DFT results

Experiment gives CdS (F-43m) a volume of 24.81 Å³/atom (diffraction).
Task: estimate the SevenNet-0 (machine-learned potential) result for CdS (P63/mmc).
Answer: V/N 21 Å³/atom

Task: estimate the WC result for AlFe2Si (Fm-3m, no. 225).
Answer: V/N 11 Å³/atom

In experiments on SnS (Fm-3m), a = 5.8 Å (NaCl type, 298 K). In experiments on SnS (orthorhombic, Pnma), the density is 5.22 g/cm³ (298 K).
Task: estimate the LDA result for rock-salt tin(II) sulfide.
Answer: mass per unit volume 5.436 g/cc, mean nearest-neighbor separation 2.845 Å, length of lattice vector a 5.690 Å and average distance from the S site to its 6 nearest neighbors 2.845 Å

Task: estimate the SCAN result for RuCoNi2Si8 (P2/m, no. 10) (under biaxial strain of +2.4% in the (001) plane).
Answer: average DOS within approximately ±0.4 eV of the Fermi level 0.287 states/eV per atom

Q: What does PET-OMat-S (machine-learned potential) give for Ti6GaPb (P-6m2, no. 187) (+1% [11-20] uniaxial strain)?
A: The V/N is 18 Å³/atom.

Task: estimate the HSE06@PBE result for HfGeO4 (hafnium germanate) (Cmmm, no. 65).
Answer: calculated electronic band gap 3.2 eV

Q: What does rev-vdW-DF2 give for defect chalcopyrite CdAl2S4 (I-4) (+2% biaxial strain in the (110) plane)?
A: The E(ε) − E(0) is 4.698 meV/atom and the mean in-plane stress (negative in compression) is 1.663 GPa.

Q: What does r2SCAN give for ordered Ta0.5Nb0.5C (R-3m, no. 166) (at a pressure of 1.5 GPa)?
A: The V/N is 11 Å³/atom.